When CeB6 (Pm-3m) is measured, the C11 is 473 GPa (experiment of Lüthi et al. 1984) and the C12 is 16 GPa (experiment of Lüthi et al. 1984). According to BEEF-vdW, CeB6 (space group Pm-3m) has a polycrystalline shear modulus G of 126 GPa, a polycrystalline elastic modulus E of 301 GPa, an isotropic Poisson ratio ν of 0.197, an elastic constant C11 of 469 GPa, an elastic constant C12 of 14.1 GPa and an elastic constant C13 of 14.1 GPa.
At the optB86b-vdW level, orthorhombic iron diselenide shows a polycrystalline shear modulus G of 95.7 GPa, a polycrystalline elastic modulus E of 229 GPa, an isotropic Poisson ratio ν of 0.198, an elastic constant C11 of 226 GPa, an elastic constant C12 of 48.7 GPa and an elastic constant C13 of 90.7 GPa.
In the lab, Sb2Te3 (R-3m) shows a shear modulus of 18 GPa (polycrystal, 300 K, resonant ultrasound) and a Young's modulus of 45 GPa (polycrystal, 300 K, resonant ultrasound). According to BEEF-vdW, rhombohedral diantimony tritelluride has a polycrystalline shear modulus G of 9.84 GPa, a polycrystalline elastic modulus E of 22.9 GPa, an isotropic Poisson ratio ν of 0.165, an elastic constant C11 of 54.9 GPa, an elastic constant C12 of 12.6 GPa and an elastic constant C13 of 4.5 GPa.
At the optB86b-vdW level, BaV2O6·H2O (space group P212121) shows a polycrystalline shear modulus G of 17.9 GPa, a polycrystalline elastic modulus E of 45.9 GPa, an isotropic Poisson ratio ν of 0.282, an elastic constant C11 of 63.0 GPa, an elastic constant C12 of 31.7 GPa and an elastic constant C13 of 24.7 GPa.
According to DFT (LDA), orthorhombic chromium monoarsenide has a polycrystalline shear modulus G of 105 GPa, a polycrystalline elastic modulus E of 262 GPa, an isotropic Poisson ratio ν of 0.249, an elastic constant C11 of 311 GPa, an elastic constant C12 of 139 GPa and an elastic constant C13 of 139 GPa.
As measured, Ca3Ga3TaSi2O14 (P321) has a C11 of 159.8 GPa (4.2 K, ultrasonic pulse-echo), a C12 of 74.6 GPa (296 K, at constant electric field) and a C13 of 70.6 GPa (4.2 K, ultrasonic pulse-echo). At the AM05 level, Ca3Ga3TaSi2O14 (space group P321) shows a polycrystalline shear modulus G of 28.6 GPa, a polycrystalline elastic modulus E of 78.5 GPa, an isotropic Poisson ratio ν of 0.373, an elastic constant C11 of 145 GPa, an elastic constant C12 of 71.4 GPa and an elastic constant C13 of 74.3 GPa.
At the DFT (PBEsol) level, crocoite (lead(II) chromate) shows a polycrystalline shear modulus G of 21.0 GPa, a polycrystalline elastic modulus E of 54.7 GPa, an isotropic Poisson ratio ν of 0.302, an elastic constant C11 of 106 GPa, an elastic constant C12 of 17.7 GPa and an elastic constant C13 of 31.3 GPa.
Experiment gives MnCO3 (R-3c) a C11 of 224 GPa (Brillouin scattering), a C12 of 93 GPa (Brillouin scattering) and a C13 of 76 GPa (Brillouin scattering). According to DFT (PBEsol), rhodochrosite (MnCO3) (space group R-3c) has a polycrystalline shear modulus G of 45.1 GPa, a polycrystalline elastic modulus E of 119 GPa, an isotropic Poisson ratio ν of 0.316, an elastic constant C11 of 210 GPa, an elastic constant C12 of 90.9 GPa and an elastic constant C13 of 72.5 GPa.
In the lab, AgBr (Fm-3m) shows a shear modulus of 8.78 GPa (rock salt, single crystal, 300 K, Hill average of measured single-crystal constants, ultrasonic pulse), a Young's modulus of 24.7 GPa, a Poisson's ratio of 0.399, a C11 of 56 GPa (NaCl structure) and a C12 of 33 GPa (rock-salt, single crystal, 300 K). According to BLYP, rock salt silver monobromide (space group Fm-3m, no. 225) has a polycrystalline shear modulus G of 7.06 GPa, a polycrystalline elastic modulus E of 19.7 GPa, an isotropic Poisson ratio ν of 0.395, an elastic constant C11 of 37.9 GPa, an elastic constant C12 of 27.9 GPa and an elastic constant C13 of 27.9 GPa.
According to PBE0, KCN (potassium cyanide) (space group Pmmn, no. 59) has a polycrystalline shear modulus G of 5.86 GPa, a polycrystalline elastic modulus E of 15.7 GPa and an isotropic Poisson ratio ν of 0.335.
According to HSE06+D3, 1T-vanadium(IV) selenide has a polycrystalline shear modulus G of 34.6 GPa, a polycrystalline elastic modulus E of 84.9 GPa and an isotropic Poisson ratio ν of 0.227.
According to DFT (LDA), CaB3O3(OH)5·4H2O (space group P21/c, no. 14) has a polycrystalline shear modulus G of 24.1 GPa, a polycrystalline elastic modulus E of 61.9 GPa, an isotropic Poisson ratio ν of 0.282, an elastic constant C11 of 89.2 GPa, an elastic constant C12 of 27.7 GPa and an elastic constant C13 of 30.7 GPa.
At the RPBE level, spinel cadmium selenochromite shows a polycrystalline shear modulus G of 24.6 GPa, a polycrystalline elastic modulus E of 64.8 GPa, an isotropic Poisson ratio ν of 0.316, an elastic constant C11 of 81.2 GPa, an elastic constant C12 of 47.6 GPa and an elastic constant C13 of 47.6 GPa.
At the RPBE level, antigorite (Mg48Si34O147H62) shows a polycrystalline shear modulus G of 31.9 GPa, a polycrystalline elastic modulus E of 78.6 GPa, an isotropic Poisson ratio ν of 0.231, an elastic constant C11 of 42.4 GPa, an elastic constant C12 of 6.7 GPa and an elastic constant C13 of 9.2 GPa.
Experiment gives AgGaSe2 (I-42d) a C11 of 80.1 GPa (inelastic neutron scattering), a C12 of 51.6 GPa (inelastic neutron scattering) and a C13 of 52.6 GPa (inelastic neutron scattering). At the vdW-DF3-opt2 level, chalcopyrite silver selenogallate (space group I-42d, no. 122) shows a polycrystalline shear modulus G of 14.9 GPa, a polycrystalline elastic modulus E of 41.1 GPa, an isotropic Poisson ratio ν of 0.376, an elastic constant C11 of 71.9 GPa, an elastic constant C12 of 48.8 GPa and an elastic constant C13 of 48.1 GPa.
Experiment gives Al2Mn3Si3O12 (Ia-3d) a shear modulus of 96.3 GPa (Brillouin scattering), a Poisson's ratio of 0.274 (garnet, single crystal, 298 K, Hill average of single-crystal constants, resonance), a C11 of 309.5 GPa (spessartite, garnet, single crystal, 298 K, 95 mol% spessartite) and a C12 of 113.5 GPa (spessartite, garnet, single crystal, 298 K, 95 mol% spessartite). According to DFT (LDA), Al2Mn3Si3O12 garnet has a polycrystalline shear modulus G of 88.0 GPa, a polycrystalline elastic modulus E of 227 GPa, an isotropic Poisson ratio ν of 0.292, an elastic constant C11 of 307 GPa, an elastic constant C12 of 120 GPa and an elastic constant C13 of 120 GPa.
In experiments on Ge (Fd-3m), the shear modulus is 54.8 GPa, the Young's modulus is 130 GPa, the Poisson's ratio is 0.28, the C11 is 129.2 GPa (single crystal, 293 K, ultrasonic) and the C12 is 48 GPa (single crystal, 300 K). At the vdW-DF-cx level, diamond-cubic germanium shows a polycrystalline shear modulus G of 48.1 GPa, a polycrystalline elastic modulus E of 116 GPa, an isotropic Poisson ratio ν of 0.209, an elastic constant C11 of 113 GPa, an elastic constant C12 of 43.4 GPa and an elastic constant C13 of 43.4 GPa.
Measurements on ScAl3 (Pm-3m) find a shear modulus of 68 GPa, a Young's modulus of 166 GPa (L1_2, 298 K) and a Poisson's ratio of 0.201. At the BLYP level, L12 scandium trialuminide shows a polycrystalline shear modulus G of 55.3 GPa, a polycrystalline elastic modulus E of 133 GPa, an isotropic Poisson ratio ν of 0.203, an elastic constant C11 of 158 GPa, an elastic constant C12 of 32.9 GPa and an elastic constant C13 of 32.9 GPa.
At the BEEF-vdW level, LiGdF4 (lithium gadolinium tetrafluoride) (space group I41/a, no. 88) shows a polycrystalline shear modulus G of 31.9 GPa, a polycrystalline elastic modulus E of 83.5 GPa, an isotropic Poisson ratio ν of 0.308, an elastic constant C11 of 107 GPa, an elastic constant C12 of 47.8 GPa and an elastic constant C13 of 52.9 GPa.
In the lab, BAs (F-43m) shows a shear modulus of 128 GPa (cubic), a Young's modulus of 388 GPa (cubic, single crystal), a Poisson's ratio of 0.22 (cubic), a C11 of 285 GPa (zinc blende, single crystal, surface acoustic waves and picosecond ultrasonics) and a C12 of 79.5 GPa (zinc blende, single crystal, from C11 and literature bulk modulus). According to revPBE, c-boron monoarsenide has a polycrystalline shear modulus G of 123 GPa, a polycrystalline elastic modulus E of 279 GPa, an isotropic Poisson ratio ν of 0.132, an elastic constant C11 of 260 GPa, an elastic constant C12 of 59.6 GPa and an elastic constant C13 of 59.6 GPa.
At the rev-vdW-DF2 level, LiN3 (lithium azide) (space group C2/m, no. 12) shows a polycrystalline shear modulus G of 14.8 GPa, a polycrystalline elastic modulus E of 39.4 GPa, an isotropic Poisson ratio ν of 0.326, an elastic constant C11 of 69.9 GPa, an elastic constant C12 of 19.9 GPa and an elastic constant C13 of 14.4 GPa.
At the optB86b-vdW level, Li2GeO3 (lithium metagermanate) (space group Cmc21, no. 36) shows a polycrystalline shear modulus G of 41.9 GPa, a polycrystalline elastic modulus E of 106 GPa, an isotropic Poisson ratio ν of 0.258, an elastic constant C11 of 129 GPa, an elastic constant C12 of 46.8 GPa and an elastic constant C13 of 47.3 GPa.
Measurements on V2Ta (Fd-3m) find a shear modulus of 47.8 GPa (10 K, resonant ultrasound spectroscopy) and a Poisson's ratio of 0.375 (300 K, resonant ultrasound spectroscopy). Measurements on V2Ta (alloy, Im-3m) find a Young's modulus of 143.8 GPa (295 K, resonant ultrasound spectroscopy). At the vdW-DF3-opt2 level, C15 V2Ta shows a polycrystalline shear modulus G of 34.9 GPa, a polycrystalline elastic modulus E of 99.2 GPa, an isotropic Poisson ratio ν of 0.420, an elastic constant C11 of 263 GPa, an elastic constant C12 of 177 GPa and an elastic constant C13 of 177 GPa.
Measurements on Re (P63/mmc) find a shear modulus of 179 GPa (polycrystal, 293 K), a Young's modulus of 465.82 GPa (polycrystal, 293 K, sintered, annealed), a Poisson's ratio of 0.29 (single crystal, Hill average of measured single-crystal constants), a C11 of 612.5 GPa (single crystal, 298 K), a C12 of 275.3 GPa (hexagonal, single crystal, 298 K) and a C13 of 206 GPa (single crystal, 300 K). According to BEEF-vdW, hcp rhenium has a polycrystalline shear modulus G of 174 GPa, a polycrystalline elastic modulus E of 449 GPa, an isotropic Poisson ratio ν of 0.290, an elastic constant C11 of 606 GPa, an elastic constant C12 of 260 GPa and an elastic constant C13 of 205 GPa.